{"formula": "LiC₂O₂", "sg": "C2/m", "xc": "HSE", "unit-cell edge length a [Å]": 7.320, "length of lattice vector b [Å]": 9.506, "cell parameter along the c axis [Å]": 3.348, "ρ [g/cm3]": 1.854, "mean nearest-neighbour (NN) spacing [Å]": 1.386, "conventional unit cell angle β [deg]": 104.5, "expt.": "a = 7.107, b = 9.563, c = 3.297 Å (295 K, X-ray powder diffraction, on the paper's own axes)"}
{"formula": "CdHgTe2", "sg": "R3m", "xc": "Stillinger-Weber (force field)", "remark": "without LO-TO splitting", "maximum zone-center phonon frequency (no LO-TO splitting) [1/cm]": 201}
{"formula": "ScNaF4", "sg": "P4/mmm", "xc": "MS-PBEl", "effective mass of electrons [m_0]": 3.15}
{"formula": "Sc₂InGaN₄", "sg": "Amm2", "xc": "r²SCAN+D3(BJ)", "mean atomic volume [Å³/atom]": 13.8}